DFT results

Cs₂SeCl₄Br₂ in I4/mmm (+1.5% (001) biaxial strain) was studied in DFT-PBEsol, where its total energy per atom referenced to zero strain equals 0.794 meV atom⁻¹ and its mean in-plane normal stress in the tension-positive convention equals 0.266 GPa.
Within SevenNet-l3i5 (machine-learned potential), WMoCs₄O₄S₄ in C2 is found to have an isotropic shear modulus μ (Hill approximation) of 4.02 GPa, a Young's modulus (Voigt–Reuss–Hill average) of 10.60 GPa, a maximum zone-centre vibrational frequency of the computational cell of 906.3 cm^-1, a mixing energy relative to Cs₂MoO₂S₂ and Cs₂WO₂S₂ in the C2/c structure of 0.846 meV atom⁻¹, an isotropic Poisson ratio (VRH) of 0.319 and a polycrystalline longitudinal sound velocity of 2.034 km/s.
MoPt2-type Ni₂V (-2.4% (001) biaxial strain) was studied in HSE12, where its minimum optical phonon frequency ω_min at the Γ point (imaginary modes negative) equals 198.7 cm^-1.
BiSbIn₂S₆ in Pm was studied in DFT-r2SCAN, where its formation energy equals -0.56 eV per atom.
Within DFT-PBEsol, CaLu2O4 in Fd-3m is found to have a formation energy of -3.42 eV per atom.
C15 Cr₂Ta ((111) biaxial strain, ε_∥ = +2.25%, ε_⊥ = 0) was studied in r2SCAN+SOC, where its electronic density of states near the Fermi level (within about 0.2 eV) equals 0.906 states/eV per atom, its total energy per atom referenced to zero strain equals 23.66 meV atom⁻¹ and its mean in-plane normal stress in the tension-positive convention equals 11.76 GPa.
Al2SbAs in P-4m2 (2 + 2 superlattice) was studied in DFT-PBEsol, where its formation energy equals -0.25 eV per atom.
Sn₄Pt₃ in C2/m was studied in SG4, where its V/N equals 20.4 Å³/atom.
Al₃InPSb₃ in R3m was studied in DFT-PBEsol, where its minimum optical phonon frequency ω_min at the Γ point (imaginary modes negative) equals 51.64 cm^-1.
Within LC-ωPBE, BiCa₂IO₆ in R3 is found to have an elastic constant C33 of 80.66 GPa, an elastic constant C44 of 24.43 GPa, an isotropic Poisson ratio (VRH) of 0.341, a polycrystalline longitudinal sound velocity of 4.252 km/s, a polycrystalline shear wave velocity of 2.091 km/s and a Debye temperature from elastic constants of 277.5 K.
Within PBEsol+D3(BJ), NaH2N in Pmmn is found to have a ⟨ε_∞⟩ of 2.978 and a directionally averaged long-wavelength refractive index of 1.726.
Within DFT-HSE06, Pb₂AgYS₄ in P2/m is found to have a V/N of 23.9 Å³/atom.
Within DFT-r2SCAN, SrB₂Se₄ in Cccm is found to have a m_e* of 0.52 m₀.
Within DFT-HSE06, c-BN (remark: doubtful: it includes the strain energy of another functional's geometry) is found to have a relative energy E_rel (reference: P63/mmc structure) of 30.27 meV atom⁻¹.
AlGa₂ScN₄ in P4̄m2 (-3% (110) biaxial strain) was studied in WC, where its calculated E_g^dir equals 2.526 eV.
Within vdW-DF-cx, Heusler SnPd₂Lu ([001], [110] shear strain component = +1.5%) is found to have an electronic density of states near the Fermi level (within about 0.2 eV) of 0.441 states/eV per atom, an average Fermi velocity of 5.752 10⁵ m/s, a total energy per atom referenced to zero strain of 0.662 meV atom⁻¹ and a shear stress τ of 0.812 GPa.
Sc3Ni2Zn in P4/mmm (-2.4% biaxial strain in the (100) plane) was studied in WC, where its electronic density of states near the Fermi level (within about 0.2 eV) equals 0.639 states/eV per atom.
ZrGeO₄ in Cmmm (-1.5% (001) biaxial strain) was studied in GAM, where its calculated energy band gap equals 1.45 eV.
PtMnO₃ in R3̄ was studied in DFT-PBEsol, where its minimum optical phonon frequency ω_min at the Γ point (imaginary modes negative) equals 130.4 cm^-1.
Within DFT-PBEsol, AgGa3As2Se2 in P-4m2 is found to have a minimum optical phonon frequency ω_min at the Γ point (imaginary modes negative) of 33.00 cm^-1, a directionally averaged lattice thermal conductivity κ_L at 300 K of 2.986 W/mK, a lattice thermal conductivity κ_⊥ (normal to c) at 300 K of 3.726 W/mK and a κ_l,avg (300 K, no isotope scattering) of 3.016 W/mK.
AlLuBr₄Cl₂ in C2 was studied in r2SCAN+D3(BJ) (remark: doubtful), where its m_e* equals 0.80 m₀.
Within DFT-HSE06, NiTi₂ in I4/mmm (remark: without LO-TO splitting) is found to have a highest-frequency Γ mode without LO–TO splitting of 328 cm^-1.
SnCa₃Sr₃S₈ in R3̄m (ε_[112̄0] = +1.5%, uniaxial) was studied in DFT-HSE06, where its calculated energy band gap equals 2.07 eV.
Within r2SCAN+D3(BJ), Sb₂As₂TeSe₅ in Cm is found to have a mean Te NN distance of 2.931 Å and a mean Se NN distance of 2.551 Å.
SnAl₅ in Cmmm was studied in DFT-PBEsol, where its electrical resistivity at 300 K equals 5.5 micro-ohm cm.
Within DFT-PBEsol, CaBi2HfO6 in R3 (-3.6% biaxial strain in the (0001) plane, other dimensions held) (remark: doubtful: two programs disagree under PBEsol) is found to have a total energy per atom referenced to zero strain of 39.35 meV atom⁻¹.
Within DFT-r2SCAN, Ru₄Sr₂Si₂AsP in Amm2 (ε_[010] = -3%, uniaxial) is found to have a V/N of 18.2 Å³/atom.
Fe2CoGe in P4/mmm (-1% biaxial strain in the (100) plane) was studied in HISS, where its V/N equals 12.9 Å³/atom.
Within DFT-PBEsol, Zn₄Mg₃Se₇ in R3 is found to have a bulk elastic modulus of 57 GPa.
Within SCAN, RuNb₃ in Fm3̄m (at 15 GPa) is found to have a V/N of 15.5 Å³/atom.
Within DFT-PBEsol, Sc2TiZnN in P4/mmm is found to have an elastic constant C33 of 297.8 GPa, an elastic constant C44 of 95.55 GPa, an intraband plasma frequency ω_p (isotropic average) of 2.946 eV, an unscreened plasma energy in the basal plane of 2.624 eV, a c-axis Drude plasma frequency of 3.500 eV and a direction-averaged resistivity scaling figure of merit (ρ_0λ) of 19.68 10⁻¹⁶ Ω m².
Within DFT (LDA), rutile SnO₂ is found to have a V/N of 11.7 Å³/atom. In experiments on it, the volume is 11.91 Å³/atom (diffraction).